* TaLaSrBaO6 (Cm), under uniaxial strain of -3% in the [001] direction: HSE06 cell volume per atom 15.5 Å³/atom
* Cr3La2Si (P63/mmc): r2SCAN (remark: doubtful) mean distance to the closest neighbouring atom 2.551 Å
* zincblende BeSe: r2SCAN hole eff. mass (directional harmonic avg.) 0.369 m₀
* AuPdV2S4 (P312): PET-MAD-S 1.6 (machine-learned potential) Voigt–Reuss–Hill shear modulus 51.80 GPa, Hill-averaged Young's modulus 135.2 GPa, highest Γ-point phonon frequency of the simulation cell 495.8 1/cm, ΔE relative to the P-3m1 configuration -2.890 meV atom⁻¹, Poisson's ratio (Voigt–Reuss–Hill average) 0.305, longitudinal sound velocity vl (polycrystalline) 5.231 km/s
* GaInSc2O6 (R3), 67% unlike-species pairs, R3 ordering: LDA (remark: doubtful: it includes the strain energy of another functional's geometry) E_form -2.87 eV atom⁻¹
* In2Ga2SSe3 (Pm), -2.4% biaxial strain in the (001) plane: HSE06+D3 calculated Eg (direct) 2.059 eV, hole eff. mass (directional harmonic avg.) 0.410 m₀
* pyrochlore In2Ge2O7: PBEsol hole eff. mass (directional harmonic avg.) 1.817 m₀
* CoLaO3 (Imma): PBEsol density of states N(E) averaged over approximately EF ± 0.2 eV 0.749 states/eV per atom, DOS spin polarization near EF -63.54 %, maximum local spin moment 0.998 μ_B
* PtNi (Pmmn), +2% uniaxial strain along [001]: EAM (force field) cell volume per atom 12.7 Å³/atom
* MoBaO4 (I41/amd): HSE06 bulk modulus K 53 GPa; vs observed: MoBaO4 (scheelite, I41/a): bulk modulus 56 GPa (high-pressure synchrotron powder X-ray diffraction)
* AlMoCo7Ta3 (P3m1): PET-OMat-S (machine-learned potential) cell volume per atom 13.0 Å³/atom
* HfRb4S4 (I-42m): DSH calculated energy gap 5.06 eV
* Zr5S2Se4Te4 (P3m1), lattice fixed to that of Pt5S2Se4Te4: r2SCAN+D3(BJ) density of states N(E) averaged over approximately EF ± 0.4 eV 0.276 states/eV per atom
* PbInPd4Mn2 (R-3m): MACE-MPA-0 (machine-learned potential) (remark: without LO-TO splitting) ω_max(Γ) 160 1/cm
* ErLuNi2Ga4 (Amm2): PBEsol volumetric mass density 9.421 g/cm3, mean distance to the closest neighbouring atom 2.539 Å, lattice parameter a 6.586 Å, b 4.046 Å, lattice parameter c 9.770 Å, mean bond length between the Er site and its 13 nearest neighbours 3.020 Å
* InGaAl2N4 (P3m1): LDA cell volume per atom 11.7 Å³/atom
* In5Ag3 (Pmmm): PET-MAD-S 1.6 (machine-learned potential) E_form 0.01 eV atom⁻¹
* Bi5As4S (Immm): r2SCAN density of states N(E) averaged over approximately EF ± 0.2 eV 0.467 states/eV per atom
* La2Cs2TeSe3 (P3m1), +2% equibiaxial strain in (11-20): HSE06 strain perpendicular to the (11-20) plane -1.251 %
* CaCu2SiS3Se (Cm): HSE06 calculated Eg (direct) 2.977 eV
* InCd2CuSe4 (I-42m): MS0 calculated energy gap 0.19 eV; vs observed: InCd2CuSe4 (alloy, F-43m): band gap 1.05 eV
* ZrCo3 (Pm-3m): PBEsol stiffness matrix element C44 105.3 GPa, maximum local spin moment 0.961 μ_B, Poisson's ratio (Voigt–Reuss–Hill average) 0.325, longitudinal sound velocity vl (polycrystalline) 5.764 km/s, isotropic aggregate VS 2.936 km/s, θD^el 422.0 K
* HfCrNaTe4 (Cm), antiferromagnetic order between adjacent (010) planes: r2SCAN+rVV10 (remark: doubtful: it includes the strain energy of another functional's geometry) E − E(FM start) -0.48 meV per Cr atom
* ZrTe2 (R-3m): LDA bulk modulus K 32 GPa